crystal  space group  system  theory  remark  result  experiment
BaCu2SiTe4  I222  -  HSE06  -  calculated smallest direct gap 0.764 eV; median energy of the optical transitions 4.976 eV  -
B2 TiRu  Pm-3m  -1.5% uniaxial strain along [111], other dimensions held  HSE06  -  calculated band gap 0.00 eV  unstrained TiRu (B2, Pm-3m): band gap = 0 eV (a metal, no gap)
NbCr2MnO8  Cm  -  GGA-PBEsol  -  volume 11.5 Å³ per atom  -
Co2AgNi2Al5  Amm2  -  MS1  -  net moment 0.16 μB per atom  -
ordered Zn0.4Cd0.6S0.6Se0.4  R3m  -  PET-OMat-S (machine-learned potential)  -  elastic constant C44 17.56 GPa; Poisson's ratio (Hill average) 0.331; longitudinal speed of sound in a polycrystal 4.060 km/s; transverse speed of sound in a polycrystal 2.039 km/s; elastic Debye temperature 232.5 K  -
fcc Ar  -  at 1.5 GPa  r²SCAN  -  hole mass (harmonic mean over directions) 2.194 m_e  -
K5HCl4  R-3m  -  GGA-PBEsol  -  energy of formation -1.62 eV per atom  -
SiSn  P-3m1  +2% uniaxial strain along [11-20], other dimensions held  GGA-PBEsol  -  energy relative to the unstrained cell 3.712 meV/atom; uniaxial stress, positive in tension 2.122 GPa  -
SiO2  I4_1/amd  -0.5% uniaxial strain parallel to [100]  MACE-MPA-0 (machine-learned potential)  -  volume 20.4 Å³ per atom  unstrained SiO2 (P3221): volume = 12.56 Å³/atom (diffraction)
Sn3Bi2Se3Te3  C2/m  -  OFR2  doubtful: it includes the strain energy of another functional's geometry  energy of formation -0.27 eV per atom  -
MoRuSi  P-6m2  -  HSE06  -  calculated band gap 0.00 eV  -
Ag8Ge  I4/mmm  -  r2SCAN+rVV10+SOC  -  volume 16.9 Å³ per atom  -
Li2BaAsP  I4mm  -  r²SCAN  -  hole mass (harmonic mean over directions) 0.461 m_e  -
FeAuSb4  P2/m  +3% biaxial strain parallel to (001)  r²SCAN  -  longest distance from Fe to its first shell of neighbours 2.609 Å; strain normal to the (001) plane -1.428 %  -
L10 NiFe  -  -  GGA-PBEsol  -  density of states within about 0.2 eV of the Fermi level 0.640 states/eV per atom; mean Fermi velocity 4.601 10⁵ m/s; spin polarisation near the Fermi level -26.61 %; largest spin moment on one atom 2.552 μB; energy relative to the P42/mmc structure -18.28 meV/atom  Fe0.5Ni0.5 (alloy, Fm-3m): ordered moment = 2.6 μB (for Fe, neutron diffraction and magnetometry)
Sr2AuAl  Amm2  -  HSE06  -  calculated band gap 0.00 eV  -
Zr2MnSi2  C2/m  -  r²SCAN  -  density 6.002 g/cm³; mean distance to the nearest neighbour 2.477 Å; lattice constant a 9.905 Å; lattice constant b 3.904 Å; lattice constant c 9.571 Å; β of the conventional cell 118.6 °  -
MoPt3NiSi7  Pmm2  -  optPBE-vdW  -  energy of formation -0.23 eV per atom  -
MoCo4Pt  F-43m  -  WC  -  density of states within about 0.2 eV of the Fermi level 1.513 states/eV per atom; spin polarisation near the Fermi level -56.89 %; largest spin moment on one atom 0.772 μB  -
SnCdO2  P2_1/m  -  SevenNet-0 (machine-learned potential)  -  volume 17.3 Å³ per atom  -
In6Se5S  P3m1  -  PET-OMAD-S+D3(BJ) (machine-learned potential)  -  shear modulus (Hill average) 18.65 GPa; Young's modulus (Hill average) 47.73 GPa; elastic constant C11 72.79 GPa; elastic constant C12 25.81 GPa; elastic constant C13 19.18 GPa; elastic constant C33 55.33 GPa  -
argyrodite Li6PO5Br  -  +1.5% biaxial strain parallel to (001)  r²SCAN  -  mean electron mass 0.56 electron masses  -
Sc6SiC2I6  C2/m  -  r2SCAN+D3(BJ)  -  hole mass (harmonic mean over directions) 0.425 m_e  -
HfTaF6  Fm-3m  -  r²SCAN  doubtful: a missing or small moment may come from starting with too little spin, or none  density of states within about 0.2 eV of the Fermi level 1.116 states/eV per atom  -
Ta2Ag  Fmmm  lattice parameters set to Ta2Zn values  SG4  -  density of states within about 0.2 eV of the Fermi level 0.678 states/eV per atom; mean Fermi velocity 4.688 10⁵ m/s  -
Sb2Si3S9  P63/m  -1% biaxial strain in the (0001) plane  HSE06+D3(BJ)  -  calculated smallest direct gap 2.868 eV  -
Ba2PbBr3I3  P-62c  -  r²SCAN  -  hole mass (harmonic mean over directions) 2.598 m_e; energy relative to the P-62m order -2.374 meV/atom  -
Nb7Ni6  R-3m  +2% uniaxial strain parallel to [1-100]  EV93  -  density of states within about 0.4 eV of the Fermi level 1.070 states/eV per atom  -
V2Au  C2/m  -  GGA-PBEsol  -  bulk modulus 191 GPa  -
Y3ZnGa2  I4/mmm  -  r²SCAN  -  volume 22.6 Å³ per atom  -
Ba3Bi2C7  I4/mmm  -  r²SCAN  -  energy of formation 1.98 eV per atom  -
ScAu2O4  I4_1/a  -  GGA-PBEsol  doubtful: a missing or small moment may come from starting with too little spin, or none  density of states within about 0.4 eV of the Fermi level 0.515 states/eV per atom  -